Ga7As6P in I-4m2 | PBEsol | hole effective mass (harmonic mean over directions) 0.089 m₀ | G_Hill 44.52 GPa | E_VRH 110.5 GPa | elastic tensor component C11 138.6 GPa | elastic tensor component C12 24.74 GPa
IrPt in P4/nmm | r²SCAN | bulk modulus 314 GPa [observed: Ir0.5Pt0.5 (fcc solid solution, Fm-3m): bulk modulus = 321 GPa (300 K, synchrotron XRD in diamond anvil cell)]
33R-SiC in R3m | PET-OMat-S (machine-learned potential) | average volume per atom 10.5 Å^3/atom [observed: SiC (P3m1): volume = 10.33 Å³/atom (diffraction)]
Ba2Sr4ZrO8 in I4/mmm, #139 | PBEsol | low-frequency dielectric constant 23.3
ordered Hg0.8Zn0.2S0.6Se0.4 in R3m, #160 | LDA (remark: doubtful: it includes the strain energy of another functional's geometry) | formation energy per atom -0.29 eV/atom
LaCN2I in P21/m, #11 | r²SCAN | average volume per atom 18.8 Å^3/atom
Au2InPdSb2 in R3m | PBEsol | density ρ 10.52 g/cc | nearest-neighbor distance averaged over all atoms 2.734 angstrom | cell length a 4.611 angstrom | length of lattice vector c 22.08 angstrom | mean distance d_avg of the 4 nearest atoms from the Pd site 2.849 angstrom
ordered Cd0.25Hg0.75S0.25Te0.75 in Amm2, #38, -0.8% (001) biaxial strain | Stillinger-Weber (force field) | average volume per atom 31.1 Å^3/atom
YCuGe in P63mc, #186 | MACE-MPA-0 (machine-learned potential) | min. optical phonon freq. at Γ (imag. as negative) 63.24 cm⁻¹
CdAlInO4 in Imma | MACE-MPA-0 (machine-learned potential) | average volume per atom 12.5 Å^3/atom
KAlO2 in P63/mmc, #194 | LDA | average volume per atom 10.7 Å^3/atom [observed: KAlO2 (Pbca): volume = 14.35 Å³/atom (300 K, diffraction)]
Ga3TeSe2 in Cm, #8 | rVV10 | bulk modulus 28 GPa
RbNaZnO2 in C2/c | PBEsol+D3(BJ) | calculated E_gap 2.03 eV
ReNb2S2Se4 in P3m1, #156 | rVV10 | elastic tensor component C13 21.98 GPa | elastic tensor component C33 52.95 GPa | elastic tensor component C44 15.87 GPa | largest on-site spin moment 0.559 μB | Voigt-Reuss-Hill Poisson ratio ν_VRH 0.308
W2CuAl in Pmmm, #47, in the unit cell of Ti2CuAl | BEEF-vdW | electronic DOS in a window of about ±0.2 eV centered on the Fermi energy 0.665 states/eV per atom | mean Fermi speed 4.171 10⁵ m/s
NaInAs2O7 in C2, #5 | SevenNet-l3i5 (machine-learned potential) | bulk modulus 85 GPa